DFT results

monoclinic Ca₂CrSbO₆ (C2/m, monoclinic) by GGA-PBEsol → V/N 11.4 A^3/atom
ScAgHfS4 (Imma) by PET-MAD-S 1.6 (machine-learned potential) → V/N 21.8 A^3/atom
rhombohedral AlGa₄NAs₄ (R3m, rhombohedral) by GFN1-xTB (tight binding) → V/N 21.3 A^3/atom
orthorhombic KNbO₃, at 2.5 GPa by GGA-PBEsol → V/N 12.6 A^3/atom [measured: KNbO3 (Amm2) at ambient pressure: volume = 12.94 Å³/atom (diffraction)]
tetragonal TaZn (P4/nmm, tetragonal) by BLYP → V/N 17.5 A^3/atom
hexagonal MnAl₂Ga (P6₃/mmc, hexagonal), ↑↓↑↓ spin order by GGA-PBEsol → V/N 14.5 A^3/atom
hexagonal Cu₂Ag (P6₃/mmc, hexagonal) by r²SCAN → V/N 13.8 A^3/atom
rhombohedral Au₄B (R3̄m, rhombohedral), biaxially strained by -1.6% in the (0001) plane by GGA-PBEsol → V/N 15.8 A^3/atom
tetragonal CsNaTlPO₄ (I4̄, tetragonal) by HSE → V/N 17.9 A^3/atom
trigonal Pb₇Si₂C₃ (P3m1, trigonal) by GGA-PBEsol → V/N 22.5 A^3/atom
Cd6HgSe7 (R3m) by PET-OMAD-S+D3(BJ) (machine-learned potential) → V/N 27.3 A^3/atom
LaLu5IrSe2 (Amm2) by r²SCAN → V/N 24.1 A^3/atom